Calculated properties

CuNb2Sb3 (space group P-4m2, #115), +0.75% uniaxial deformation along [001]
functional: r2SCAN+SOC
volume: 19.9 Å³/atom

In3B2P2As3 (space group R3m, #160)
functional: MACE-MPA-0 (machine-learned potential)
volume: 22.2 Å³/atom

MnCo4 (space group I4/m)
functional: MEAM (force field)
volume: 11.2 Å³/atom

Cu2HgSnS4 (space group I-42m, #121), -2% uniaxial deformation along [110]
functional: DFT (r2SCAN)
volume: 21.2 Å³/atom

Ta2MnVPt4 (space group Cmmm, #65)
functional: PET-OMat-S (machine-learned potential)
volume: 15.2 Å³/atom

Ti2SiC (space group P4/mmm, #123), -1% uniaxial deformation along [100]
functional: DFT-PBEsol
volume: 12.9 Å³/atom

wurtzite magnesium telluride (space group P6_3mc, #186), under biaxial strain of +1.5% in the (0001) plane
functional: hybrid DFT (HSE06)
volume: 34.3 Å³/atom
experimental value: unstrained MgTe (P63mc): volume 33.00 Å³/atom (diffraction)

Mg4AuCu (space group I422, #97)
functional: TM
volume: 18.5 Å³/atom

CdSb2S4 (space group C2/m, #12)
functional: PET-OMat-S+D3(BJ) (machine-learned potential)
volume: 23.5 Å³/atom

In5NP4 (space group R3m, #160), +1.5% uniaxial deformation along [0001]
functional: DFT (r2SCAN)
volume: 23.8 Å³/atom

InAlS3 (space group R3m, #160), under biaxial strain of +1.5% in the (0001) plane
functional: r2SCAN+D3(BJ)
volume: 22.1 Å³/atom

Ir4P4TeS3 (space group R3, #146)
functional: DFT (LDA)
volume: 15.7 Å³/atom

SiO2 (silica) (space group P2_1, #4), under 4 GPa pressure
functional: PET-OMat-S (machine-learned potential)
volume: 13.5 Å³/atom
experimental value: SiO2 (P3221) at ambient pressure: volume 12.58 Å³/atom (298 K, diffraction)

La2PtPdP2 (space group P-6m2, #187), under biaxial strain of +1% in the (0001) plane
functional: DFT (r2SCAN)
volume: 21.4 Å³/atom

NaYSeTe (space group I212121), -1.6% biaxial strain in the (001) plane
functional: DFT (r2SCAN)
volume: 34.7 Å³/atom

Tl2PdHgCl6 (space group C2/m)
functional: DFT (r2SCAN)
volume: 29.0 Å³/atom